Calculated properties

* Ga4Se3S2 [C2/m]: r²SCAN+rVV10 V/N 20.0 Å³ per atom
* In3Se2 [R-3m]: rev-vdW-DF2 V/N 27.2 Å³ per atom
* tungsten (W) [Im-3m]: DFT (r2SCAN) V/N 15.9 Å³ per atom [expt.: volume 15.85 Å³/atom (diffraction)]
* TiGaO3 [P-3]: DFT (r2SCAN) V/N 13.4 Å³ per atom
* Ag15Sr2Na2 [R-3m]: DFT-PBEsol V/N 19.8 Å³ per atom
* Mo3Nd2O12 [C2/c]: hybrid DFT (HSE06) V/N 14.7 Å³ per atom
* TmTe5 [Cmcm]: vdW-DF-cx V/N 33.9 Å³ per atom
* Zr2Mg [R-3m]: optB86b-vdW V/N 23.0 Å³ per atom
* Zn3TeSe2 [Cc]: r²SCANh V/N 24.6 Å³ per atom
* Sn4CaTe5 [I4/mmm]: r²SCAN+rVV10 V/N 31.9 Å³ per atom
* TiGe2O6 [C2/c]: r²SCAN+U V/N 12.9 Å³ per atom
* AlMn3V2 [Cmmm]: DFT (r2SCAN) V/N 13.7 Å³ per atom